| Crystal | Symmetry | Case | Method | Remark | Result | experimental value |
|---|---|---|---|---|---|---|
| Ti3NiGe2Si2 | Pmm2, orthorhombic | - | DFT-r2SCAN | - | density of states within about 0.2 eV of the Fermi level 0.483 states/eV per atom | - |
| In2AlPAs2 | P3m1 | at 3 GPa | DFT-HSE06 | - | theoretical smallest direct gap 1.444 eV; hole mass (harmonic mean over directions) 0.213 m_e | - |
| CdMnTe2 | Cm, monoclinic | +2% biaxial strain in the (001) plane | DFT-HSE06 | - | largest spin moment on one atom 4.487 μB | - |
| CdSnO2 | Pmm2 | at 4 GPa | rVV10 | - | volume 16.5 Å³ per atom | - |
| YTaN2 | P3m1, trigonal | P3m1 order with 12% unlike pairs | DFT-r2SCAN | - | theoretical band gap 0.00 eV | - |
| SnClI | Pnma, orthorhombic | - | rVV10 | - | bulk modulus 18 GPa | - |
| Ta2NbIr3Ga3 | Amm2, orthorhombic | - | PET-MAD-S 1.6 (machine-learned potential) | - | shear modulus (Hill average) 87.83 GPa; Young's modulus (Hill average) 229.9 GPa; Poisson's ratio (Hill average) 0.309; longitudinal speed of sound in a polycrystal 4.631 km/s; transverse speed of sound in a polycrystal 2.436 km/s; elastic Debye temperature 325.5 K | - |
| Hf4Zr4Mo3WIr4 | P-43m, cubic | - | AM05 | - | density of states within about 0.4 eV of the Fermi level 0.814 states/eV per atom | - |
| NbAs (niobium monoarsenide) | I41md, tetragonal | -1.5% uniaxial strain along [110] | HSEsol | - | theoretical band gap 0.00 eV | unstrained NbAs (I41md): band gap = 0 eV (a metal, no gap) |
| Ca2SbPO6 | Cmcm, orthorhombic | - | DFT-HSE06 | - | theoretical smallest direct gap 4.198 eV; hole mass (harmonic mean over directions) 3.375 m_e | - |
| InAl4N2As3 | R3m, rhombohedral | - | DFT-r2SCAN | - | volume 18.5 Å³ per atom | - |
| CaHfO3 (calcium hafnium oxide) | R-3, rhombohedral | - | DFT-PBEsol | - | bulk modulus 141 GPa | - |
| LaMgGa | P63/mmc | - | DFT-PBEsol | - | formation energy -0.41 eV per atom | - |
| InB3N2As2 | P-6m2, hexagonal | - | DFT (LDA) | - | density of states within about 0.2 eV of the Fermi level 0.384 states/eV per atom | - |
| CaLaCd | I4mm, tetragonal | - | SevenNet-l3i5 (machine-learned potential) | doubtful: it relaxed to a cell whose proportions differ from the given one's by over 8% | shear modulus (Hill average) 12.85 GPa; Young's modulus (Hill average) 33.83 GPa; elastic constant C11 40.38 GPa; elastic constant C12 27.97 GPa; elastic constant C13 25.61 GPa; elastic constant C33 38.16 GPa | - |
| MnRu5Ga4 | P4/mmm, tetragonal | - | DFT-r2SCAN | - | lowest optical phonon at the zone centre (negative if imaginary) 74.28 cm⁻¹ | - |
| Ca3SeO6 | R-3, rhombohedral | - | DFT-PBEsol | - | elastic Debye temperature 543.1 K | - |
| SrIn4Ge3 | P4/mmm, tetragonal | - | SevenNet-0 (machine-learned potential) | - | shear modulus (Hill average) 3.53 GPa; Young's modulus (Hill average) 10.29 GPa; elastic constant C11 46.64 GPa; elastic constant C12 31.52 GPa; elastic constant C13 35.71 GPa; elastic constant C33 55.17 GPa | - |
| CaIn2 | P63/mmc, hexagonal | +1.5% biaxial strain in the (11-20) plane | DFT-r2SCAN | - | strain normal to the (11-20) plane -0.843 % | - |
| MgIr2Pb2 | Pmmn, orthorhombic | - | DFT-PBEsol | - | density of states within about 0.2 eV of the Fermi level 0.449 states/eV per atom; shear modulus (Hill average) 41.95 GPa; Young's modulus (Hill average) 112.5 GPa; Poisson's ratio (Hill average) 0.341; longitudinal speed of sound in a polycrystal 3.580 km/s; transverse speed of sound in a polycrystal 1.757 km/s | - |
| C6Cl4O2 | P21/c | +1.5% biaxial strain in the (001) plane | rVV10 | - | volume 16.5 Å³ per atom | unstrained C6Cl4O2 (P21/c): volume = 16.71 Å³/atom (123 K, diffraction) |
| double perovskite Ba2LuRuO6 | - | - | CHGNet 0.3.0+D3(BJ) (machine-learned potential) | - | volume 14.3 Å³ per atom | volume = 14.15 Å³/atom (diffraction) |
| Ta2Zr2S6TeSe | Cm | - | DFT-PBEsol | - | volume 21.8 Å³ per atom | - |
| AuAg2Te2 | C2/m, monoclinic | -2.4% biaxial strain in the (010) plane | DFT-PBEsol | - | longest distance from Au to its first shell of neighbours 2.943 Å; strain normal to the (010) plane 1.471 % | - |